Calculated properties

According to rVV10, a sheet of 1T-CrTe₂ (1-layer slab) has an electron work function of 5.31 eV.

According to PBE, a (100) film of ZrGa3 (about 10 Å thick, with Cd for the outermost Ga) has an electron work function of 4.09 eV.

According to PBEsol, the (10-10) surface of VSe in P63/mmc (6.3 Å film) has an electron work function of 4.55 eV.

At the PBE level, the (010) surface of NbTiO4 in Cmmm (3.4 Å film) shows an electron work function of 5.22 eV.

At the PBEsol level, the (100) surface of CoNiSi4 in C2/m (6.2 Å film) shows an electron work function of 5.06 eV.

At the PBE level, Ir₂Se₃(010) in Pbcn, #60 (9.5 Å thick layer) shows an electron work function of 5.00 eV.

According to r²SCAN+D3(BJ), a neutral Te antisite on the Bi site in a sheet of BiSbTe₃ (35-atom supercell) (remark: doubtful) has an electron work function of 4.36 eV.

According to r2SCAN, a (101) film of Ta₂Si (ca. 10 Å thick, outermost silicon exchanged for nickel) has an electron work function of 4.34 eV.

According to PW91, the (100) surface of Ti2NiSn in Ama2 (4.6 Å film) has an electron work function of 3.96 eV.

At the PBE level, a (010) film of TiPtSi₂ (roughly 11 angstroms thick, using the ordered phase's crystallographic axes) shows an electron work function of 3.94 eV.

At the PBEsol level, the (001) surface of orthorhombic PtSi in Pnma (11.9 Å film) shows an electron work function of 4.77 eV. Experiment gives PtSi (Pnma) a work function of 5.4 eV (300 K).

At the r²SCAN+SOC level, Ti₂AgCu(110) in P4mm, #99 (4.5 Å thick layer) shows an electron work function of 4.23 eV.

According to PBEsol, TaNiSi(110) in F4̄3m, #216 (4.0 Å thick layer) has an electron work function of 4.54 eV.

According to PBEsol, NiSi(010) in Pmmn, #59 (6.6 Å thick layer) has an electron work function of 4.87 eV. As measured, NiSi (Pnma) has a work function of 4.84 eV (approximate value).

According to r2SCAN, the (100) surface of Y2Pd2Pb in P4/mbm (11.6 Å film) has an electron work function of 3.05 eV.

At the PBEsol level, Ti substituting for Bi in a sheet of BiSbSe3 (1 in 4) (remark: doubtful) shows an electron work function of 4.40 eV.

According to optB86b-vdW, La₃Y(0001) in P6₃/mmc, #194 (6.0 Å thick layer) has an electron work function of 3.45 eV.

According to PBEsol, CSi₇(010) in Cm, #8 (9.1 Å thick layer) has an electron work function of 4.88 eV.

At the WC level, TaNbBi₂(010) in Imm2, #44 (7.8 Å thick layer) shows an electron work function of 4.06 eV.

At the HSE06 level, the (0001) surface of Rh2O3 in R-3c (4.7 Å film) shows an electron work function of 5.21 eV.

According to WC, Cu3Au-type AuAg₃(111) (9.6 Å thick layer) has an electron work function of 4.69 eV.

At the PBEsol level, the (100) surface of Tl2NiSnTe4 in I-42m (4.2 Å film) shows an electron work function of 4.62 eV.

At the PBEsol level, the (11-20) surface of AuCuSn2 in P-3m1 (4.3 Å film) shows an electron work function of 4.48 eV.

According to r2SCAN, the (100) surface of D022 VNi3 in I4/mmm (3.5 Å film) has an electron work function of 4.86 eV.

According to PBEsol, the (001) surface of FeCo5 in P2/m (6.0 Å film) has an electron work function of 5.15 eV.

According to LDA, MoCo₂B₄(001) in Immm, #71 (6.2 Å thick layer) has an electron work function of 5.41 eV.

At the PBE level, AlCu(101̄0) in R3̄m, #166 (4.0 Å thick layer) shows an electron work function of 4.38 eV.

At the PBE level, the (11-20) surface of CrSe in P63/mmc (3.7 Å film) (remark: not the ground state) shows an electron work function of 4.01 eV.

At the LDA level, Fe₃NiB₂(110) in Fmm2, #42 (3.6 Å thick layer) shows an electron work function of 4.57 eV.

At the PBEsol level, hexagonal close-packed Zr(101̄0) (11.0 Å thick layer) shows an electron work function of 3.89 eV. When Zr (P63/mmc) is measured, the work function is 4.05 eV (photoelectric measurement).

According to PBE, a (0001) film of Ag (ca. 10 Å thick, outermost silver exchanged for indium) (remark: doubtful) has an electron work function of 3.56 eV.

At the PBE level, SrCu₂Sb₂(100) in P4/nmm, #129 (4.6 Å thick layer) shows an electron work function of 3.89 eV.